Calculated properties

With r2SCAN, we obtain for B4PAs2Sb (#25) (under biaxial strain of +0.5% in the (100) plane) a lattice constant a of 3.412 Å, a lattice constant b of 3.436 Å, a lattice constant c of 9.771 Å, a density of 5.014 g/cm³, a mean distance to the nearest neighbour of 2.076 Å and a shortest distance from P to its first shell of neighbours of 2.023 Å.

With r2SCAN, we obtain for scheelite-type barium molybdate (under biaxial strain of +0.75% in the (001) plane) a lattice constant a of 5.658 Å, a lattice constant c of 12.66 Å, a density of 4.873 g/cm³, a mean distance to the nearest neighbour of 1.935 Å, a shortest distance from Mo to its first shell of neighbours of 1.773 Å and a longest distance from Mo to its first shell of neighbours of 1.773 Å. Measurements on unstrained BaMoO4 (I41/a) find a density of 4.975 g/cm³ (298 K). Measurements on unstrained BaMoO4 (tetragonal, I41/a) find a = 5.608, c = 12.702 Å (solid-state reaction at 900 C for 15 h, powder XRD).

Calculations on thallium astatide (#225) with r2SCAN yield a lattice constant a of 7.161 Å, a density of 7.494 g/cm³ and a mean distance to the nearest neighbour of 3.581 Å.

With r2SCAN+D3(BJ), we obtain for In3GaSe3S (#160) a lattice constant a of 3.914 Å, a lattice constant c of 49.72 Å, a density of 5.159 g/cm³, a mean distance to the nearest neighbour of 2.569 Å, a shortest distance from Ga to its first shell of neighbours of 2.510 Å and a longest distance from Ga to its first shell of neighbours of 2.613 Å.

With r2SCAN, we obtain for GaAl3PAs3 (#6) a lattice constant a of 5.620 Å, a lattice constant b of 3.976 Å, a lattice constant c of 7.953 Å, a density of 3.797 g/cm³, a mean distance to the nearest neighbour of 2.415 Å and a β of the conventional cell of 90.03 °.

Calculations on HfRhPtZn (#119) with r2SCAN yield a lattice constant a of 4.147 Å, a lattice constant c of 7.231 Å, a density of 14.47 g/cm³ and a mean distance to the nearest neighbour of 2.751 Å.

Calculations on periclase (magnesium oxide) with r2SCAN yield a lattice constant a of 4.204 Å, a density of 3.602 g/cm³, a mean distance to the nearest neighbour of 2.102 Å and a shortest distance from Mg to another atom of 2.102 Å. When MgO (Fm-3m) is measured, a = 4.21 Å (powder, X-ray diffraction) and the density is 3.6 g/cm³ (periclase, specific gravity).

Calculations on Ga2Se2Te (#166) (under biaxial strain of +1% in the (0001) plane) with r2SCAN+rVV10 yield a lattice constant a of 3.813 Å, a lattice constant c of 28.43 Å, a density of 5.914 g/cm³, a mean distance to the nearest neighbour of 2.601 Å, a shortest distance from Te to its first shell of neighbours of 2.974 Å and a longest distance from Te to its first shell of neighbours of 2.974 Å.